| Formula | Space group | Theory | Result | expt. |
|---|---|---|---|---|
| NbRh2Ta | P4/mmm, no. 123 | DFT (r2SCAN) | nearest-neighbour Ta–Rh distance 2.77 Å; nearest-neighbour Nb–Rh distance 2.80 Å | - |
| Hf2Pt9Cu | P4/mmm | DFT (r2SCAN) | atomic volume 15.5 Å3/atom | - |
| K3TbSi3O8(OH)2 | Pnma | DFT (r2SCAN) | atomic volume 13.8 Å3/atom | volume = 13.91 Å³/atom (180 K, diffraction) |
| CuPt5Rh4 | P4/mmm, no. 123 | DFT (r2SCAN) | E_form -0.05 eV per atom | - |